Computed values

* tetradymite Bi₂Te₂S, uniaxial ε_[112̄0] = -3%, ε⊥ = 0: DFT (LDA) (remark: without LO-TO splitting) highest-frequency Γ mode without LO–TO splitting 205 cm^-1
* SrMgPt2Al (I-4m2), on the lattice of CaMgPt2Al: DFT-r2SCAN (remark: without LO-TO splitting) highest-frequency Γ mode without LO–TO splitting 343 cm^-1
* CrB-type yttrium monosilicide: DFT-PBEsol (remark: without LO-TO splitting) highest-frequency Γ mode without LO–TO splitting 350 cm^-1
* AlB2-type calcium disilicide (P6/mmm, hexagonal): DFT-PBEsol (remark: without LO-TO splitting) highest-frequency Γ mode without LO–TO splitting 432 cm^-1; vs experimental value: CaSi2 (layered Zintl phase, R-3m): highest zone-centre phonon 415 cm⁻¹ (powder, Raman spectroscopy)
* WPt5 (P-62m): DFT-HSE06 (remark: without LO-TO splitting) highest-frequency Γ mode without LO–TO splitting 188 cm^-1
* In3Ga2Al2Sb7 (R3m): DFT-PBEsol (remark: without LO-TO splitting) highest-frequency Γ mode without LO–TO splitting 316 cm^-1
* Al1 Ca1 O1 Sc2 (P4/mmm, tetragonal): HSE12s (remark: without LO-TO splitting) highest-frequency Γ mode without LO–TO splitting 463 cm^-1
* Al1 Sn2 Y1 (I4/mmm, tetragonal), using the MgYSn₂ cell parameters: DFT-PBEsol (remark: without LO-TO splitting) highest-frequency Γ mode without LO–TO splitting 203 cm^-1
* L12 Ni₃Ge: DFT-r2SCAN (remark: doubtful; without LO-TO splitting) highest-frequency Γ mode without LO–TO splitting 297 cm^-1
* Ru1 Si2 (P4/mmm, tetragonal): DFT-HSE06 (remark: without LO-TO splitting) highest-frequency Γ mode without LO–TO splitting 584 cm^-1
* Hg1 P2 (P6₃/mmc, hexagonal): DFT (LDA) (remark: without LO-TO splitting) highest-frequency Γ mode without LO–TO splitting 504 cm^-1
* In5GaAs6 (C222): DFT-r2SCAN (remark: without LO-TO splitting) highest-frequency Γ mode without LO–TO splitting 238 cm^-1
* Cu4 Sn1 (I4/m, tetragonal), +1.6% biaxial strain in (001), no Poisson relaxation: PET-MAD-S 1.6 (machine-learned potential) (remark: without LO-TO splitting) highest-frequency Γ mode without LO–TO splitting 177 cm^-1
* Au2 In2 S3 Se1 (C2, monoclinic): PET-MAD-S 1.6 (machine-learned potential) (remark: without LO-TO splitting) highest-frequency Γ mode without LO–TO splitting 336 cm^-1
* Au2 Hf1 Sr1 (P4/mmm, tetragonal), using the SrHfPd₂ cell parameters: DFT (LDA) (remark: without LO-TO splitting) highest-frequency Γ mode without LO–TO splitting 164 cm^-1
* SC16 gallium arsenide, uniaxial strain ∥ [001]: +3%: GFN1-xTB (tight binding) (remark: without LO-TO splitting) highest-frequency Γ mode without LO–TO splitting 226 cm^-1; vs experimental value: unstrained GaAs (F-43m): highest zone-centre phonon 267.5 cm⁻¹ (zone-centre TO phonon)
* calcium metaniobate (CaNb₂O₆) (C2/m, monoclinic), +1% (001) biaxial strain: DFT-PBEsol (remark: without LO-TO splitting) highest-frequency Γ mode without LO–TO splitting 847 cm^-1; vs experimental value: unstrained CaNb2O6 (Pbcn): highest zone-centre phonon 904 cm⁻¹ (powder, FT-Raman at room temperature)
* Ca1 F1 O1 (C2/m, monoclinic): DFT-PBEsol (remark: without LO-TO splitting) highest-frequency Γ mode without LO–TO splitting 901 cm^-1
* Cd1 Se4 Te1 Zn4 (R3m, rhombohedral), +1.6% biaxial strain in (112̄0), no Poisson relaxation: SevenNet-l3i5 (machine-learned potential) (remark: without LO-TO splitting) highest-frequency Γ mode without LO–TO splitting 199 cm^-1
* delafossite silver indium oxide (R3̄m, rhombohedral), uniaxial ε_[11̄00] = +2.4%, ε⊥ = 0: HSEsol (remark: without LO-TO splitting) highest-frequency Γ mode without LO–TO splitting 621 cm^-1; vs experimental value: unstrained AgInO2 (3-layer polytype, R-3m): highest zone-centre phonon 614 cm⁻¹ (powder, Raman)
* Al1 Ge1 Na1 O4 (I4̄, tetragonal): DFT-PBEsol (remark: without LO-TO splitting) highest-frequency Γ mode without LO–TO splitting 858 cm^-1
* Mn1 Pt1 Ta1 Ti1 (F4̄3m, cubic): DFT-r2SCAN (remark: without LO-TO splitting) highest-frequency Γ mode without LO–TO splitting 243 cm^-1
* Rb2LiTlI4 (P2/m): SevenNet-0+D3(BJ) (machine-learned potential) (remark: without LO-TO splitting) highest-frequency Γ mode without LO–TO splitting 154 cm^-1
* Be1 Mg3 Te4 (Cm, monoclinic), uniaxial strain ∥ [010]: -1.5%: DFT-PBEsol (remark: without LO-TO splitting) highest-frequency Γ mode without LO–TO splitting 438 cm^-1
* Ge1 N4 Y2 Zn1 (I4̄, tetragonal), using the Sc₂ZnGeN₄ cell parameters: DFT-HSE06 (remark: without LO-TO splitting) highest-frequency Γ mode without LO–TO splitting 802 cm^-1
* Cd1 Mg1 S1 Te1 (P3m1, trigonal), uniaxial ε_[0001] = +1%, ε⊥ = 0: PBEsol+D3(BJ) (remark: without LO-TO splitting) highest-frequency Γ mode without LO–TO splitting 356 cm^-1
* CuAgB2S4 (I-4): DFT (LDA) (remark: without LO-TO splitting) highest-frequency Γ mode without LO–TO splitting 664 cm^-1
* Ge1 Si3 (Cm, monoclinic): GFN1-xTB (tight binding) (remark: without LO-TO splitting) highest-frequency Γ mode without LO–TO splitting 438 cm^-1; vs experimental value: Si0.75Ge0.25 (diamond-type random alloy, Fd-3m): highest zone-centre phonon 502 cm⁻¹ (film, 300 K, Raman scattering)
* CuInSn (P63mc): PET-OMat-S (machine-learned potential) (remark: without LO-TO splitting) highest-frequency Γ mode without LO–TO splitting 154 cm^-1
* Hg1 S1 Te4 Zn4 (I4̄, tetragonal): MACE-MPA-0 (machine-learned potential) (remark: without LO-TO splitting) highest-frequency Γ mode without LO–TO splitting 249 cm^-1
* As4 Be1 Cd1 Ge2 (I4̄2m, tetragonal), using the BeZnGe₂As₄ cell parameters: PET-OMat-S (machine-learned potential) (remark: without LO-TO splitting) highest-frequency Γ mode without LO–TO splitting 546 cm^-1
* Al2 Ru1 (I4/mmm, tetragonal), uniaxial strain ∥ [110]: -1.5%: GAM (remark: without LO-TO splitting) highest-frequency Γ mode without LO–TO splitting 462 cm^-1